* HfPtSi (F-43m, no. 216): PET-OMat-S (machine-learned potential) cell volume per atom 19 Å^3/atom [experimental value: HfPtSi (Pnma): volume 15.91 Å³/atom (diffraction)]
* NbVN2 (P-6m2): LDA DOS within ~0.2 eV of E<sub>F</sub> 0.315 states/eV per atom, Fermi velocity averaged over the Fermi surface 3.243 10⁵ m/s
* rock-salt CaS (Fm-3m): PET-OMat-S (machine-learned potential) cell volume per atom 23 Å^3/atom [experimental value: volume 23.03 Å³/atom (diffraction)]
* LuPd<sub>3</sub> (Pm-3m, no. 221): GGA-PBEsol calculated density 12.65 g/cc, mean distance to the closest neighbouring atom 2.841 angstrom, a 4.018 angstrom, mean distance between the lutetium site and the 12 closest atoms 2.841 angstrom [experimental value: a = 4.029 Å (diffraction)]
* Na3As-type trilithium phosphide: PET-OMAD-S (machine-learned potential) (remark: without LO-TO splitting) highest optical phonon frequency at Γ 485 1/cm
* shandite-type Ni<sub>3</sub>Sn<sub>2</sub>S<sub>2</sub>, (0001)-plane biaxial strain: -0.75%: r²SCAN cell volume per atom 16 Å^3/atom [experimental value: unstrained Ni3Sn2S2 (R-3m): volume 16.25 Å³/atom (diffraction)]
* CaCdC<sub>2</sub>O<sub>6</sub> (R-3, no. 148): PET-OMAD-S (machine-learned potential) cell volume per atom 12 Å^3/atom
* rock-salt boron nitride: GGA-PBE energy relative to zinc blende 1756 meV atom⁻¹
* Cu<sub>2</sub>MoRu (P4/mmm, no. 123), in the Ti<sub>2</sub>MoRu lattice: PBEsol+SOC DOS within ~0.2 eV of E<sub>F</sub> 1.010 states/eV per atom, Fermi velocity averaged over the Fermi surface 3.302 10⁵ m/s
* half-Heusler MgPdSb (F-43m, no. 216): GGA-PBEsol DOS within ~0.2 eV of E<sub>F</sub> 0.408 states/eV per atom, Fermi velocity averaged over the Fermi surface 8.223 10⁵ m/s, VRH shear modulus G 32.93 GPa, Young's modulus E in the Hill approximation 88.20 GPa, elastic modulus C<sub>11</sub> 129.8 GPa, elastic modulus C<sub>12</sub> 72.17 GPa
* Sc<sub>2</sub>InN<sub>3</sub> (I4/mmm, no. 139), (001)-plane biaxial strain: -0.75%: GGA-PBEsol (remark: doubtful) m<sub>e</sub>* 0.26 m0
* alpha-anhydrous beryllium sulfate, (001)-plane biaxial strain: -1.2%: GGA-PBEsol VRH shear modulus G 34.04 GPa, Young's modulus E in the Hill approximation 76.57 GPa, elastic modulus C<sub>11</sub> 81.99 GPa, elastic modulus C<sub>12</sub> -20.00 GPa, elastic modulus C<sub>13</sub> 27.77 GPa
* TaW<sub>2</sub> (I4/mmm, no. 139): LDA cell volume per atom 16 Å^3/atom
* CdZn<sub>2</sub>SSe<sub>2</sub> (I-4m2, no. 119): GGA-PBE m<sub>e</sub>* 0.10 m0
* NaTlO<sub>2</sub> (R-3m, no. 166), -3% equibiaxial strain in (0001), other strain components zero: PET-MAD-S 1.6 (machine-learned potential) strain energy 20.42 meV atom⁻¹, average in-plane normal stress (+ tensile, − compressive) -8.727 GPa
* HfZr<sub>2</sub>C<sub>3</sub> (I4/mmm, no. 139): GGA-PBEsol cell volume per atom 13 Å^3/atom